{"compound": "TiW3Ta2C6", "space_group": "P4mm", "method": "DFT-LDA", "calculated energy band gap [eV]": 0.00}
{"compound": "C12H8AuN5O3", "space_group": "C2", "system": "+0.75% biaxial strain in the (001) plane", "method": "MGGAC", "calculated lowest direct band-gap energy E_dir [eV]": 1.597}
{"compound": "CoMnSi", "space_group": "I4mm", "experiment": "CoMnSi (TiNiSi type, Pnma): ordered moment = 3 μB (for Mn, approximate)", "method": "DFT (PBEsol)", "elastic constant C12 [GPa]": 128.3, "elastic constant C13 [GPa]": 202.4, "elastic constant C33 [GPa]": 269.6, "elastic constant C44 [GPa]": 158.3, "highest spin moment of any atom [Bohr magnetons]": 1.825, "Poisson's ratio (Hill)": 0.305}
{"compound": "ordered NbSnS3.5Se0.5", "space_group": "P3m1", "method": "optB86b-vdW", "remark": "doubtful: it includes the strain energy of another functional's geometry", "ΔH_f [eV/atom]": -0.79}
{"compound": "hexagonal strontium nickelate", "system": "+1.5% uniaxial strain along [1-100]", "method": "r2SCAN meta-GGA", "remark": "doubtful", "conduction-band effective mass [m0]": 1.42}
{"compound": "Ba3As2Sb", "space_group": "P-62m", "system": "-3.6% biaxial strain in the (10-10) plane, other dimensions held", "method": "PET-OMat-S (machine-learned potential)", "E(ε) − E(0) [meV per atom]": 21.86, "average in-plane normal stress (+ tensile, − compressive) [GPa]": -2.692}
{"compound": "WPt2SSe5", "space_group": "P3m1", "method": "r²SCAN-L", "DOS within ~0.2 eV of E_F [states/eV per atom]": 0.153}
{"compound": "SrSe2", "space_group": "C2/c", "system": "on the lattice of CaSe2", "method": "DFT (PBEsol)", "calculated lowest direct band-gap energy E_dir [eV]": 0.467}
{"compound": "Cd3MnS3Se", "space_group": "Amm2", "method": "DFT (PBEsol)", "hole effective mass m_h* harmonically averaged over directions [m0]": 0.278, "highest spin moment of any atom [Bohr magnetons]": 4.256, "median optical excitation energy [eV]": 4.910}
{"compound": "Ga3PtY4", "space_group": "Imm2", "system": "at 1 GPa", "method": "PET-MAD-S 1.6 (machine-learned potential)", "cell volume per atom [Å3/atom]": 23.2}
{"compound": "Pd7Ag", "space_group": "Fm-3m", "method": "RPA@r²SCAN", "ΔH_f [eV/atom]": -0.06}
{"compound": "Ca6Y2O", "space_group": "Fm-3m", "method": "PET-OMat-S (machine-learned potential)", "G_VRH [GPa]": 11.54, "E_VRH [GPa]": 29.65, "elastic constant C11 [GPa]": 31.11, "elastic constant C12 [GPa]": 18.93, "elastic constant C44 [GPa]": 17.67, "Poisson's ratio (Hill)": 0.285}
{"compound": "KMnCl3", "space_group": "Pm-3m", "experiment": "KMnCl3 (orthorhombic, Pnma): ordered moment = 3.78 μB (for Mn, 1.4 K)", "method": "PBEsol+U", "highest spin moment of any atom [Bohr magnetons]": 4.513}
{"compound": "CrAg3", "space_group": "I4/mmm", "method": "PBEsol+DMFT", "maximum PM-phase persistent d-shell moment [Bohr magnetons]": 4.594, "largest instantaneous d-shell magnetic moment [Bohr magnetons]": 4.641}
{"compound": "V2TaS4Se2", "space_group": "P3m1", "method": "r²SCAN-L", "net magnetic moment μ [μ_B/atom]": 0.28}
{"compound": "tantalum phosphide", "space_group": "Cmcm", "system": "-1% biaxial strain in the (001) plane", "method": "DFT (PBEsol)", "cell volume per atom [Å3/atom]": 14.7}
{"compound": "PbPd2", "space_group": "P63/mmc", "system": "-1% biaxial strain in the (0001) plane", "method": "MS-B86bl", "remark": "doubtful: the average over energy may be far from the value at the Fermi level itself, and can even change the other way", "DOS within ~0.2 eV of E_F [states/eV per atom]": 0.493}
{"compound": "CoPd2Ti", "space_group": "P4/mmm", "method": "DFT (PBEsol)", "cell volume per atom [Å3/atom]": 13.4}
{"compound": "Ni3P2", "space_group": "P-4m2", "system": "+3% uniaxial strain along [100], other dimensions held", "method": "TM", "DOS within ~0.2 eV of E_F [states/eV per atom]": 0.784}
{"compound": "ordered PbSe0.5Te0.5", "system": "ultrathin sheet", "method": "DFT-LDA", "IP [eV]": 4.68}
{"compound": "distrontium iridium tetroxide", "space_group": "P2/m", "experiment": "Sr2IrO4 (I41/acd): ordered moment = 0.208 μB (for Ir, at 4 K, by neutron diffraction, on a single crystal)", "method": "HSE06 hybrid DFT", "highest spin moment of any atom [Bohr magnetons]": 0.529}
{"compound": "ZnFeMnMo", "space_group": "F-43m", "method": "DFT (PBEsol)", "unit cell dimension a [Å]": 5.797, "density [g/cm3]": 9.279, "mean NN distance [Å]": 2.510}
{"compound": "Ga2Ni4La3", "space_group": "C2/m", "system": "+1.6% biaxial strain in the (100) plane", "method": "rMS-RPBEl", "DOS within ~0.2 eV of E_F [states/eV per atom]": 0.761}
{"compound": "AuCuBa4Sb2", "space_group": "P4/mmm", "method": "BEEF-vdW", "hole effective mass m_h* harmonically averaged over directions [m0]": 0.185}
{"compound": "Al6Ga2Mn", "space_group": "P-62m", "system": "+2% uniaxial strain along [0001], other dimensions held", "method": "DFT (PBEsol)", "E(ε) − E(0) [meV per atom]": 2.445, "σ_uniaxial (tensile > 0) [GPa]": 2.461}
{"compound": "In2B2N3Sb", "space_group": "Imm2", "method": "PET-OMat-S (machine-learned potential)", "remark": "without LO-TO splitting", "maximum zone-center phonon frequency (no LO-TO splitting) [1/cm]": 1629}
{"compound": "NiGe4", "space_group": "P3121", "method": "SevenNet-l3i5 (machine-learned potential)", "G_VRH [GPa]": 19.22, "E_VRH [GPa]": 53.61, "elastic constant C11 [GPa]": 106.1, "elastic constant C12 [GPa]": 67.87, "elastic constant C13 [GPa]": 74.31, "elastic constant C33 [GPa]": 125.0}
{"compound": "cubic perovskite cesium magnesium fluoride", "system": "started as Pm-3m", "method": "HSE06+BSE", "BSE refractive index at 589 nm": 1.633}
{"compound": "CoTaSc2", "space_group": "Imm2", "method": "HSE06 hybrid DFT", "ΔH_f [eV/atom]": 0.07}
{"compound": "Ni2SiSe4", "space_group": "Fd-3m", "method": "WC", "DOS within ~0.4 eV of E_F [states/eV per atom]": 0.593}
{"compound": "ZnNa2SiSe4", "space_group": "I-4", "system": "at 2 GPa", "method": "HSE06 hybrid DFT", "conduction-band effective mass [m0]": 0.23}
{"compound": "CZTS", "space_group": "I-42m", "system": "+2.25% uniaxial strain along [110]", "experiment": "unstrained Cu2ZnSnS4 (I-4): volume = 20.02 Å³/atom (293 K, diffraction)", "method": "HSE06 hybrid DFT", "cell volume per atom [Å3/atom]": 20.3}